brannerite CeTi2O6
functional: HSE06 hybrid DFT
calculated min. direct gap: 3.84 eV
experiment: band gap 2.7 eV

Sm2MnRhO6 (P2_1/c)
functional: r2SCAN meta-GGA
formation energy per atom: -2.7 eV/atom

PbMn2O6 (P-31m)
functional: HSE06 hybrid DFT
calculated min. direct gap: 2.31 eV
calculated band gap including spin-orbit coupling: 2.20 eV

CoTe3 (P2_1/c), (100) face
functional: r2SCAN+rVV10
γ_surf: 0.3 J m⁻²

x-Ca2SiO4 (P2_1/c)
functional: PBEsol ΔSCF, scaled to measurement
predicted lowest Ce³⁺ 4f → 5d excitation energy: 3.61 eV

MgZn2Be3S6 (Pc), (100) face
functional: r2SCAN meta-GGA
γ_surf: 0.5 J m⁻²

Pt2SiP6 (P2_1/c), (010) face
functional: r2SCAN meta-GGA
γ_surf: 1.1 J m⁻²

La4AsP3 (Pm-3m)
functional: r2SCAN+rVV10
formation energy per atom: -1.8 eV/atom

HfNi3 (Pm-3m), (111) face, spin polarisation off
functional: r2SCAN meta-GGA
γ_surf: 2.1 J m⁻²

Mg3NiGa3 (C2/m)
functional: r2SCAN meta-GGA
calculated bandgap energy: 0.0 eV

Ta5CN4 (P6_3/mmc)
functional: r2SCAN meta-GGA
magnetization M: 0.0 μB per atom

RbYHf2O6 (P2_1/m)
functional: r2SCAN+rVV10
magnetization M: 0.0 μB per atom